Calculated properties

Within SevenNet-0 (machine-learned potential), Ga$_{2}$GeNi$_{2}$ in #164 is found to have a volume of 14 Å3/atom.
Ti6Mn3TlCd2 in Cmmm was studied in HISS+SOC, where its volume equals 16 Å3/atom.
Within DFT (PBEsol), HfNb3CN3 in Pm-3m is found to have a volume of 11 Å3/atom.
tetragonal IrV ((100) plane strained biaxially by -0.5%) was studied in HSE06 hybrid DFT, where its volume equals 13 Å3/atom. In the lab, unstrained IrV (P4/mmm) shows a volume of 13.79 Å³/atom (diffraction).
Within SevenNet-0+D3(BJ) (machine-learned potential), zircon-type LuVO4 in I41/amd (+2.4% biaxial strain in the (001) plane) is found to have a volume of 13 Å3/atom. Experiment gives unstrained LuVO4 (I41/amd) a volume of 12.80 Å³/atom (298 K, diffraction).
Within DFT (PBEsol), AlAs$_{5}$Ga$_{2}$In$_{2}$ in #44 is found to have a volume of 25 Å3/atom.
Ba2ZnO2Cl2 in C2/m was studied in HISS+SOC, where its volume equals 23 Å3/atom.
Al$_{2}$TaTi in #10 was studied in HSE06 hybrid DFT, where its volume equals 17 Å3/atom.
Cu$_{2}$Ni in #164 (+2.25% uniaxial strain parallel to [11$\bar{2}$0]) was studied in CHGNet 0.3.0 (machine-learned potential), where its volume equals 11 Å3/atom.
Within r2SCAN meta-GGA, As$_{2}$BaMg$_{2}$ in #139 is found to have a volume of 26 Å3/atom.
C$_{4}$Mo$_{3}$Ti$_{4}$W in #160 was studied in r2SCAN meta-GGA, where its volume equals 13 Å3/atom.
Within DFT-LDA, GaGeMo$_{6}$ in #200 is found to have a volume of 15 Å3/atom.
Within PET-OMat-S (machine-learned potential), PdSe$_{2}$ in #14 (at a pressure of 3 GPa) is found to have a volume of 20 Å3/atom. As measured, PdSe2 (Pbca) at ambient pressure has a volume of 21.20 Å³/atom (diffraction).
Within HSE06 hybrid DFT, CsRb2TlCl6 in R3 is found to have a volume of 38 Å3/atom.
In$_{2}$Te in #63 was studied in HISS+SOC, where its volume equals 31 Å3/atom.
Within r2SCAN meta-GGA, Mn$_{2}$Pb$_{3}$Se$_{2}$Te$_{3}$ in #160 (remark: not the ground state) is found to have a volume of 29 Å3/atom.